Calculated properties

| formula | space group | system | functional | remark | top zone-centre optical mode [cm-1] | experiment |
|---|---|---|---|---|---|---|
| ScRh2Cu | #123 | - | DFT-PBEsol | without LO-TO splitting | 253 | - |
| N | #20 | external pressure of 2 GPa | rVV10 | without LO-TO splitting | 2322 | N2 (Pa-3) at ambient pressure: highest zone-centre phonon = 2328 cm⁻¹ (Raman) |
| Sn2TiS2Se4 | #164 | under biaxial strain of +1.5% in the (0001) plane | rVV10 | without LO-TO splitting | 257 | - |
| Ir2AgAuSn8 | I4/mmm | +4.5% shear strain between [001] and [100] | DFT-PBEsol | without LO-TO splitting | 169 | - |
| BaKAuF6 | #5 | - | DFT-PBEsol | doubtful: it relaxed to a cell whose proportions differ from the given one's by over 8%; without LO-TO splitting | 616 | - |
| TiCoNiAl | #216 | - | EAM (force field) | without LO-TO splitting | 265 | - |
| Ti2NiPd | #99 | - | hybrid DFT (HSE06) | without LO-TO splitting | 302 | - |
| NS | #14 | external pressure of 1.5 GPa | rev-vdW-DF2 | without LO-TO splitting | 905 | - |
| Mg2GeO4 | #121 | - | rigid-ion Morse (force field) | doubtful: it relaxed to a cell whose proportions differ from the given one's by over 8%; without LO-TO splitting | 848 | Mg2GeO4 (Fd-3m): highest zone-centre phonon = 777 cm⁻¹ (powder, Raman) |
| LaOsGe3 | I4mm | - | DFT-PBEsol | without LO-TO splitting | 274 | - |
| MoPt2-type VPt2 | - | under biaxial strain of +1% in the (001) plane | DFT-PBEsol | without LO-TO splitting | 221 | - |
| CsNa4CuO2Se | #123 | - | r2SCAN+D3(BJ) | without LO-TO splitting | 670 | - |